Calculated properties

[OFR2] Y2PdGa in Amm2: electronic DOS in a window of about ±0.2 eV centered on the Fermi energy = 0.802 states/eV per atom, average electron speed at the Fermi level = 2.871 10⁵ m/s
[HSE06] AgInTe2 in I-42d, at 2 GPa: unit cell dimension a = 6.436 angstrom, c lattice constant = 12.64 angstrom, D_calc = 6.064 g/cc, average nearest-neighbour interatomic distance = 2.766 angstrom, minimum distance from Ag to its nearest neighbors = 2.761 angstrom, longest Ag–neighbour distance in the first coordination sphere = 2.761 angstrom; vs expt.: AgInTe2 (chalcopyrite, I-42d) at ambient pressure: a = 6.43, c = 12.59 Å, density = 6.12 g/cm³ (X-ray)
[LDA (VWN)] Rh₂Cu₃ in R3̄m: net magnetization = 0.21 μ_B/atom
[LDA] In4Ni4BiSb3 in P-43m (remark: doubtful: it includes the strain energy of another functional's geometry): E_f = -0.15 eV per atom
[AM05] PdTe₂ in P3̄m1, -1.5% uniaxial strain along [0001]: electronic DOS in a window of about ±0.2 eV centered on the Fermi energy = 0.497 states/eV per atom, average electron speed at the Fermi level = 6.771 10⁵ m/s, E_strain = 1.159 meV atom⁻¹, uniaxial stress σ (positive in tension) = -0.925 GPa
[DD-PBE0] ScGaAlN₃ in I4mm, at 7.5 GPa: calculated E_gap = 1.46 eV
[PBEsol] TaGa₂Al₃ in P4̄m2: mean atomic volume = 16.6 Å³/atom
[AM05] Cu₂ZnPbSe₄ in I4̄2m (remark: doubtful: it includes the strain energy of another functional's geometry): E_f = -0.30 eV per atom
[HSE06] MnZn₃Te₄ in P4̄2m: unit cell dimension a = 6.209 angstrom, c lattice constant = 6.206 angstrom, D_calc = 5.285 g/cc, average nearest-neighbour interatomic distance = 2.680 angstrom, minimum distance from Zn to its nearest neighbors = 2.671 angstrom, longest Zn–neighbour distance in the first coordination sphere = 2.672 angstrom
[PBEsol] YNbO4 in P2/c, -2.4% uniaxial strain along [100]: mean atomic volume = 11.9 Å³/atom; vs expt.: unstrained YNbO4 (C2/c): volume = 12.36 Å³/atom (diffraction)
[r²SCAN] NiAs-type IrSn, +1.5% biaxial strain in the (11-20) plane (remark: without LO-TO splitting): highest optical phonon frequency at Γ = 169 cm⁻¹
[LDA] chalcopyrite CuAlS₂ in I4̄2d (remark: without LO-TO splitting): highest optical phonon frequency at Γ = 445 cm⁻¹; vs expt.: highest zone-centre phonon = 446 cm⁻¹ (single crystal, 300 K, Raman scattering)